Computed values

[PET-OMAD-S (machine-learned potential)] YZnGa (P-6m2, no. 187): lowest optical phonon frequency at Γ (imaginary shown as negative) = 91.18 cm-1
[r²SCAN] CaNbB₄ (P6/mmm, no. 191): V/N = 10 A^3/atom
[LDA] Li2PdSe2 (Cmc21) (remark: doubtful: the gap is so narrow that the bands may be inverted): hole conductivity effective mass (directional harmonic mean) = 0.617 m0
[OFR2] SrCaAu₂F₈ (I422, no. 97) (remark: doubtful: a missing or small moment may come from starting with too little spin, or none): mean density of states in a window of roughly ±0.4 eV centred on EF = 0.436 states/eV per atom
[PBE0] In₅As₃S₃ (Pmm2, no. 25), +1.2% biaxial strain in the (010) plane: calculated lowest direct bandgap = 1.625 eV
[HSE06] In₃GaAl₃P₇ (R3m, no. 160): calculated electronic band gap = 2.0 eV
[GFN1-xTB (tight binding)] InAl₂As₃ (Imm2, no. 44), -1% uniaxial strain along [001]: elastic strain energy = 0.228 meV per atom, axial stress under uniaxial loading (tensile positive) = -0.307 GPa
[LDA] alpha-silver gallate (R-3m, no. 166): V/N = 12 A^3/atom [measured: AgGaO2 (Pna21): volume = 13.59 Å³/atom (293 K, diffraction)]